With MS2, we obtain for barium orthotitanate [P21/c, monoclinic] an atomic volume of 18 Å³/atom. In experiments on it, the volume is 17.65 Å³/atom (diffraction).